With PBE, we obtain for orthorhombic perovskite sodium trifluoromanganate a C33 of 88.2 GPa, a C44 of 20.9 GPa and a C66 of 24.5 GPa.

With PBE0, we obtain for scheelite-type lutetium lithium fluoride a computed direct gap E_g^dir of 10.79 eV. As measured, LiLuF4 (I41/a) has a band gap of 10.4 eV (scheelite, single crystal).

Calculations on wolframite-type MgWO4 in P2/c with PBE+D3 yield a cell length a of 4.698 angstrom, a lattice parameter b of 5.710 angstrom, a length of lattice vector c of 4.943 angstrom and a β angle of 90.52 °. Measurements on it find a = 4.688 Å (single crystal, 293 K, single-crystal X-ray diffraction, on the paper's own axes).

Calculations on CsCl-type CsAu in Pm-3m with PBE yield an E_f of -0.33 eV atom⁻¹.

Calculations on NaCl-type lithium hydride with rev-vdW-DF2 yield an isotropic shear modulus of 42.9 GPa, an isotropic modulus of elasticity E of 91.8 GPa, an orientation-averaged Poisson's ratio of 0.0692, a C11 of 81.5 GPa, a C12 of 12.6 GPa and a C13 of 12.6 GPa. Experimentally, it has a shear modulus of 35 GPa (polycrystal, 298 K, 7Li isotope, ultrasound), a Young's modulus of 77.6 GPa (powder, ultrasonic pulse-echo), a Poisson's ratio of 0.086 (polycrystal, 298 K, 6Li isotope, ultrasound), a C11 of 67.2 GPa (298 K, adiabatic, 7Li isotope) and a C12 of 15 GPa (single crystal, ultrasonic).

With r2SCAN+D3, we obtain for ferroelectric lithium metatantalate a longitudinal acoustic velocity (v_L) of 5.93 km s⁻¹, a transverse acoustic velocity of 3.56 km s⁻¹ and a Debye characteristic temperature of 537 K. Measurements on it find a longitudinal speed of sound of 6.19 km/s, a transverse speed of sound of 3.6 km/s and a Debye temperature of 452 K (single crystal, diffraction).

Calculations on BaSO4 in Pnma with SCAN yield a C33 of 124 GPa, a C44 of 12.2 GPa and a C66 of 24.7 GPa.

Calculations on NaIn(TeO3)2 in Pbca (r2SCAN-optimized structure) with G0W0@r2SCAN, plus r2SCAN's shift by spin-orbit coupling yield a computed direct gap E_g^dir of 5.07 eV.

With BLYP, we obtain for L12-ordered Fe3Pt a volume per atom of 13.7 Å^3/atom. Experimentally, it has a volume of 14.49 Å³/atom (diffraction).

Calculations on columbite calcium metaniobate (r2SCAN-optimized structure) with r2SCAN0 yield a computed direct gap E_g^dir of 6.50 eV.

With rVV10, we obtain for LuCoC2 in Amm2 a cell length a of 3.466 angstrom, a lattice parameter b of 4.492 angstrom and a length of lattice vector c of 6.003 angstrom. Measurements on it find a = 3.423, b = 4.489, c = 5.992 Å (orthorhombic CeNiC2-type, 298 K, Amm2 setting, single crystal XRD, on the paper's own axes).

Calculations on MnSiO3 in P21/c with HSE06 yield a computed direct gap E_g^dir of 4.21 eV.

Calculations on inverse spinel triiron tetraoxide with HSE06+D3 (remark: D3 may have made this false) yield a computed direct gap E_g^dir of 0.94 eV.

With B3LYP, we obtain for palladium thiophosphate (Pd3P2S8) in P-3m1 (at the r2SCAN+rVV10 geometry) a computed VBM–CBM gap of 2.95 eV. Experiment gives it an optical gap of 2.2 eV (approximate value).

Calculations on MoSi2-type Hf2Cu with revPBE yield a cell length a of 3.200 angstrom and a length of lattice vector c of 11.280 angstrom. As measured, it has a = 3.164, c = 11.153 Å (C11b).

Calculations on NaVSi2O6 in C2/c with RPBE yield an E_f of -2.36 eV atom⁻¹.

With rev-vdW-DF2, we obtain for rocksalt strontium monotelluride in Fm-3m a cell length a of 6.656 angstrom. As measured, it has a = 6.66 Å (cF8).

Calculations on cubic Laves phase ZrFe2 with RPBE yield a volume per atom of 14.9 Å^3/atom. Experiment gives ZrFe2 (Fd-3m) a volume of 14.83 Å³/atom (diffraction).

With PBE+D3, we obtain for rhombohedral dibismuth tritelluride (remark: without LO-TO splitting) a maximum zone-center phonon frequency (no LO-TO splitting) of 141 cm^-1. As measured, Bi2Te3 (R-3m) has a highest zone-centre phonon of 132.1 cm⁻¹ (Raman).

Calculations on rocksalt gadolinium(III) nitride with HSE06+D3 yield a volume per atom of 14.8 Å^3/atom. As measured, it has a volume of 15.62 Å³/atom (diffraction).

With revPBE+D3, we obtain for Rb2AgVS4 in Fddd a volume per atom of 27.2 Å^3/atom. In experiments on Rb2AgVS4 (Fddd), the volume is 28.16 Å³/atom (diffraction).

With SCAN, we obtain for fluorite-type yttrium(II) hydride an E_f of -0.81 eV atom⁻¹. Experimentally, it has a formation enthalpy of -226 kJ/mol (from hydrogen-saturated metal and H2 gas, van't Hoff plot).

With optB88-vdW, we obtain for cubic perovskite strontium titanium trioxide a bulk modulus K of 179 GPa. Experiment gives it a bulk modulus of 173.3 GPa (cubic perovskite).

Calculations on trinickel disulphide (Ni3S2) in R32 with revTPSS yield a net magnetization of 0.00 μB per atom.

With rVV10, we obtain for perovskite potassium trifluoronickelate a C33 of 159 GPa, a C44 of 33.5 GPa and a C66 of 33.5 GPa.

With B3LYP, we obtain for hexagonal hafnium diboride a bulk modulus K of 248 GPa. Experimentally, HfB2 (P6/mmm) has a bulk modulus of 222 GPa.

Calculations on cubic nickelous oxide with HSEsol yield an isotropic shear modulus of 113 GPa, an isotropic modulus of elasticity E of 293 GPa, an orientation-averaged Poisson's ratio of 0.290, a C11 of 435 GPa, a C12 of 130 GPa and a C13 of 130 GPa. When NiO (Fm-3m) is measured, the shear modulus is 90.77 GPa (single crystal, 298 K), the Young's modulus is 231.9 GPa (single crystal, 298 K), the Poisson's ratio is 0.28 (single crystal, 298 K), the C11 is 271 GPa (298 K, ultrasonic) and the C12 is 125 GPa (298 K, ultrasonic).

Calculations on KAg2PS4 in I-42m with HSE06+D3 yield a cell length a of 6.578 angstrom and a length of lattice vector c of 7.967 angstrom. In experiments on it, a = 6.598, c = 8.155 Å (single crystal, 293 K, single-crystal X-ray diffraction).

Calculations on AgSbO3 in Fd-3m with AM05 yield a cell length a of 10.312 angstrom. In experiments on AgSbO3 (Fd-3m), a = 10.25 Å.

With an optimally tuned hybrid with spin-orbit coupling, we obtain for scheelite strontium tungsten oxide in I4_1/a (r2SCAN-optimized structure) a computed VBM–CBM gap of 7.07 eV.

Calculations on alunite (KAl3(SO4)2(OH)6) with MS2 yield an E_f of -1.89 eV atom⁻¹. Experiment gives it a formation enthalpy of -2.0608 eV/atom (alunite, 298 K, synthetic, almost stoichiometric).

Calculations on Ba3Gd2P4S16 in Pbcn with B3LYP yield a volume per atom of 27.5 Å^3/atom. In the lab, it shows a volume of 24.87 Å³/atom (293 K, diffraction).